First-principles data

- Li7 O16 W5 (space group Cm): r²SCAN+U+rVV10 calculated minimum direct band gap 1.32 eV
- Bi1 Br1 O2 Sr1 (space group Cmcm): HSE06+D3 calculated minimum direct band gap 4.63 eV, theoretical density 6.78 g/cm³, decomposition energy ΔE_d (compound minus competing phases) -81 meV/atom
- Cu1 Ir1 S4 Sn1 (space group P4122): HSE06 calculated minimum direct band gap 2.13 eV
- CuGeSiP3 (space group Cm): HSE06 calculated minimum direct band gap 0.42 eV, theoretical density 3.83 g/cm³, decomposition energy ΔE_d (compound minus competing phases) 8 meV/atom
- Lu2 Pb1 S4 (space group Pnma): HSE06 calculated minimum direct band gap 3.13 eV
- La4MgMo2O12 (space group C2/m): r²SCAN+U calculated minimum direct band gap 2.25 eV, bandgap calculated with spin–orbit coupling (SOC) 2.19 eV
- wurtzite MgTe (space group P63mc): HSE06 calculated minimum direct band gap 3.36 eV; vs measured: band gap 3.49 eV (β, wurtzite, direct)
- ZnGaAsS (space group R3m): HSE06 calculated minimum direct band gap 1.98 eV
- O7 Se1 Te2 (space group Pmn21): HSE06+D3 calculated minimum direct band gap 4.74 eV, theoretical density 4.94 g/cm³, decomposition energy ΔE_d (compound minus competing phases) 26 meV/atom; vs measured: density 4.82 g/cm³ (directly measured density, not X-ray)
- Al2 Be1 S4 (space group I-42m): HSE06 calculated minimum direct band gap 4.00 eV, theoretical density 2.36 g/cm³, decomposition energy ΔE_d (compound minus competing phases) -3 meV/atom
- Ba4Ga2O7 (space group P21/c): HSE06 calculated minimum direct band gap 4.97 eV, theoretical density 5.76 g/cm³, decomposition energy ΔE_d (compound minus competing phases) -29 meV/atom
- Ba1 Mg1 O7 Te2 (space group Ama2): HSE06 calculated minimum direct band gap 3.95 eV, theoretical density 5.62 g/cm³, decomposition energy ΔE_d (compound minus competing phases) -1 meV/atom
- SrPbO2 (space group P21/c): HSE06 calculated minimum direct band gap 2.96 eV
- Li6 O6 W1 (space group R-3), NM calculation: r²SCAN calculated minimum direct band gap 3.94 eV
- Li1 Nb3 O8 (space group P21/c): HSE06 calculated minimum direct band gap 4.69 eV; vs measured: band gap 3.89 eV (powder, optical absorption edge)
- O6 Sc3 Y1 (space group Ia-3): HSE06 calculated minimum direct band gap 5.47 eV
- Cl2 H8 N4 Zn1 (space group C2/m): HSE06 calculated minimum direct band gap 6.57 eV
- O3 Ta1 Zn1 (space group P-1): HSE06 calculated minimum direct band gap 2.96 eV, bandgap calculated with spin–orbit coupling (SOC) 2.63 eV
- Ag1 Cu1 Ge1 Te4 Zn1 (space group I-4): HSE06+D3 calculated minimum direct band gap 0.53 eV, theoretical density 6.18 g/cm³, decomposition energy ΔE_d (compound minus competing phases) 30 meV/atom
- O10 Si3 Sr1 Y2 (space group P-1): HSE06 calculated minimum direct band gap 6.95 eV, bandgap calculated with spin–orbit coupling (SOC) 6.82 eV
- Ag2 Ba1 Ge1 S4 (space group I222): HSE06 calculated minimum direct band gap 1.75 eV
- TbBS3 (space group Pna21): HSE06 (remark: 4f levels left out) calculated minimum direct band gap 3.37 eV, bandgap calculated with spin–orbit coupling (SOC) 3.28 eV
- Cu1 S3 Sc1 Sn1 (space group Pnma): HSE06 calculated minimum direct band gap 2.08 eV, bandgap calculated with spin–orbit coupling (SOC) 1.67 eV, theoretical density 4.54 g/cm³, decomposition energy ΔE_d (compound minus competing phases) 54 meV/atom
- Sn2SeS (space group P21/m): r²SCAN+rVV10 calculated minimum direct band gap 1.22 eV
- kesterite Ag2ZnGeS4: r²SCAN calculated minimum direct band gap 1.45 eV; vs measured: Ag2ZnGeS4 (tetragonal, I-42m): band gap 2.5 eV
- Ba2 Ca1 O6 W1 (space group I4/m): HSE06 calculated minimum direct band gap 4.36 eV, bandgap calculated with spin–orbit coupling (SOC) 4.33 eV; vs measured: band gap 3.6 eV (powder, diffuse reflectance), optical gap 3.6 eV (at room temperature, from the onset of optical absorption)
- Cu3 Na1 Se4 Ti1 (space group P-43m): HSE06 calculated minimum direct band gap 2.80 eV, bandgap calculated with spin–orbit coupling (SOC) 2.37 eV, theoretical density 4.65 g/cm³, decomposition energy ΔE_d (compound minus competing phases) -20 meV/atom
- phenakite-type Li2MoO4: HSE06 calculated minimum direct band gap 6.00 eV
- TaO(PO4) (space group P4/n): HSE06 calculated minimum direct band gap 5.98 eV
- K2 Sn1 Te3 (space group Cmce): HSE06 calculated minimum direct band gap 1.65 eV
- Ca2 Ge1 O4 (space group P-3m1): HSE06 calculated minimum direct band gap 5.18 eV
- N1 Nd3 S3 (space group Pnma): HSE06 (remark: 4f levels left out) calculated minimum direct band gap 1.91 eV, bandgap calculated with spin–orbit coupling (SOC) 1.90 eV